Calculated properties

Calculations on CPb3 [P-4m2, no. 115] ((001)-plane biaxial strain: +3%) with PBE (remark: doubtful) yield an energy relative to the unstrained cell of 8.873 meV/atom.
Calculations on Mg2SSe [R3m, no. 160] with PBEsol yield a calculated smallest direct gap of 2.599 eV.
With LDA, we obtain for V2S5 [Cmmm] (started as Cmmm) a volume of 20.5 Å³ per atom.
Calculations on NaGe2N3 [Cmc21, no. 36] (uniaxially strained by -0.75% along [010]) with MACE-MPA-0 (machine-learned potential) yield an energy relative to the unstrained cell of 0.378 meV/atom and a uniaxial stress, positive in tension of -1.294 GPa.
With r2SCAN, we obtain for IrVSi2 [Pmc21, no. 26] ((001)-plane biaxial strain: -1%) a lattice constant a of 3.847 Å, a lattice constant b of 4.494 Å, a lattice constant c of 6.152 Å, a density of 9.346 g/cm³, a mean distance to the nearest neighbour of 2.329 Å and a shortest distance from Si to its first shell of neighbours of 2.327 Å.
With PBE, we obtain for AlCuPt2 [P4/mmm, no. 123] a density of states within about 0.2 eV of the Fermi level of 0.197 states/eV per atom and a mean Fermi velocity of 5.880 10⁵ m/s.
With PET-OMat-S (machine-learned potential), we obtain for Cu2Zr3Hf [P2/m, no. 10] a volume of 19.2 Å³ per atom.
Calculations on an atomically thin sheet of SnHfSe2Te2 with r2SCAN (remark: doubtful) yield a work function of 5.56 eV.
Calculations on SnK2Te3 [Cmce, no. 64] ((010)-plane biaxial strain: -1.5%) with PBE yield an energy relative to the unstrained cell of 2.014 meV/atom and a mean in-plane stress, positive in tension of -0.517 GPa.
Experiment gives PtTe (R-3m) a = 3.953, c = 19.794 Å (single crystal, 200 K, single-crystal X-ray diffraction). With r2SCAN+D3(BJ), we obtain for PtTe [R-3m] a lattice constant a of 3.958 Å, a lattice constant c of 20.16 Å, a density of 11.76 g/cm³, a mean distance to the nearest neighbour of 2.597 Å, a shortest distance from Pt to its first shell of neighbours of 2.597 Å and a longest distance from Pt to its first shell of neighbours of 2.727 Å.
Calculations on Sr4GeBr4 [P-43m, no. 215] with PBEsol yield an elastic constant C11 of 34.94 GPa, an elastic constant C12 of 19.15 GPa and an elastic constant C44 of 0.01 GPa.
Calculations on Ge3Si2C [Imm2, no. 44] (external pressure of 10 GPa) with PBEsol yield a volume of 16.2 Å³ per atom.
With PBEsol, we obtain for AlBN2 [Cm, no. 8] a lattice constant a of 11.27 Å, a lattice constant b of 2.666 Å, a lattice constant c of 4.897 Å, a density of 3.161 g/cm³, a mean distance to the nearest neighbour of 1.586 Å and a β of the conventional cell of 110.1 °.
With vdW-DF-C09, we obtain for Li2H6SeSO10 [P1, no. 1] a mean electron mass of 0.89 electron masses.
Calculations on LiMn4O8 [R-3m] with MS2 yield a net moment of 0.85 μB per atom.
Calculations on NbHfZrN3 [Imm2, no. 44] (in the unit cell of ZrTiNbN3) with PBEsol yield a calculated band gap of 0.00 eV.
Calculations on Sn2S3Se [Cm, no. 8] (external pressure of 1.5 GPa) with PBE+D3(BJ) yield a hole mass (harmonic mean over directions) of 1.063 m_e.
Calculations on an atomically thin sheet of indium monosulfide (uniaxially strained by +2.4% along a shortest lattice vector) with PBE+D3(BJ)+SOC yield an ionization potential of 6.25 eV.
With LAK, we obtain for an atomically thin sheet of SnZrS2Se2 (uniaxially strained by -1% along a shortest lattice vector) (remark: doubtful) an ionization potential of 6.26 eV.
Calculations on Co5V12Dy2 [R-3m, no. 166] with PBE yield a volume of 14.6 Å³ per atom.
With PBE+D3, we obtain for an atomically thin sheet of AsP a calculated band gap of 0.60 eV.
Experiment gives ScN (Fm-3m) a Debye temperature of 721 K. Calculations on rock-salt ScN [Fm-3m] with PET-OMAD-S (machine-learned potential) yield a longitudinal speed of sound in a polycrystal of 9.634 km/s, a transverse speed of sound in a polycrystal of 6.075 km/s and an elastic Debye temperature of 891.4 K.
Calculations on KScHf2O6 [Amm2] with PBEsol yield a hole mass (harmonic mean over directions) of 1.759 m_e.
With SevenNet-0 (machine-learned potential), we obtain for Ba3CdTa2O9 [P-3m1] (+0.75% biaxial strain in the (0001) plane) an energy relative to the unstrained cell of 1.188 meV/atom and a mean in-plane stress, positive in tension of 1.671 GPa.